First-principles data

At the DFT-PBEsol level, SrCaGe (space group No. 216) shows a hole mass (harmonic mean over directions) of 0.498 m_e, a shear modulus (Hill average) of 19.48 GPa, a Young's modulus (Hill average) of 48.87 GPa, an elastic constant C11 of 73.62 GPa and an elastic constant C12 of 12.96 GPa.

At the DFT-PBEsol level, VW₃CN₃ (space group No. 156) (remark: without LO-TO splitting) shows a highest zone-center phonon frequency of 703 cm-1.

According to CHGNet 0.3.0 (machine-learned potential), TiFe5 (space group F-43m) (at 5 GPa) has a volume of 12 Å³/atom.

According to DFT-r2SCAN, In5N3P2 (space group R3m) has a formation energy of 0.0 eV/atom.

According to AM05, AlB2-type ZrB₂ (-0.8% strain applied along the [11̄00] axis) has a density of states within about 0.2 eV of the Fermi level of 0.100 states/eV per atom.

At the r²SCAN+SOC level, Al₂In₂PAsSb₂ (space group No. 8) (-0.5% strain applied along the [100] axis) (remark: doubtful: the gap is so narrow that the bands may be crossed or inverted) shows a computed smallest direct gap of 0.040 eV.

According to DFT-PBEsol, KAlTe₂ (space group No. 15) has a computed band gap of 2.1 eV.

At the GFN1-xTB (tight binding) level, BeTe (space group No. 164) (remark: doubtful: it relaxed to a cell whose proportions differ from the given one's by over 8%) shows a volume of 24 Å³/atom.

Experimentally, unstrained CeCuGe (P63/mmc) has an ordered moment of 1.11 μB (for Ce, 1.5 K, neutron powder diffraction). According to DFT-HSE06, CeCuGe (space group No. 194) (+1.6% biaxial (0001) strain at constant perpendicular cell length) has a density of states within about 0.2 eV of the Fermi level of 0.121 states/eV per atom, a spin polarisation near the Fermi level of 42.82 %, a largest spin moment on one atom of 1.002 μB, an energy relative to the unstrained cell of 7.446 meV/atom and a mean in-plane stress, positive in tension of 3.329 GPa.

At the DFT-PBEsol level, TiPtNiZn (space group No. 119) (-2.25% strain applied along the [100] axis) shows a volume of 13 Å³/atom.

According to DFT-r2SCAN, Ni3AgAu2In6 (space group R-3) (+1.5% biaxial strain in the (0001) plane) has a strain normal to the (0001) plane of -1.023 %.

At the DFT-r2SCAN level, ordered Mg₀.₅Zn₀.₅Te (space group No. 115) (biaxially strained by -1.5% in the (001) plane) shows a volume of 31 Å³/atom.

At the PBEsol+DMFT level, WCo3Al2 (space group P4/mmm) shows a largest lasting moment of a d shell in the paramagnet of 0.156 μB, a largest instantaneous moment of a d shell of 1.402 μB and a mass enhancement of the quasiparticles of 1.359.

Experiment gives unstrained PdSi (Pnma) a volume of 14.51 Å³/atom (diffraction). At the DFT-HSE06 level, MnP-type PdSi (biaxially strained by -2% in the (001) plane) shows a volume of 14 Å³/atom.

At the DFT-PBEsol level, ZrCuGaAl (space group No. 47) shows a transverse speed of sound in a polycrystal of 3.370 km/s and an elastic Debye temperature of 443.6 K.

According to DFT-PBEsol, Ba₂BiNbO₆ (space group No. 12) has a lowest optical phonon at the zone centre (negative if imaginary) of 61.33 cm⁻¹, a mean electronic relative permittivity of 6.061 and a long-wavelength refractive index (mean over directions) of 2.462.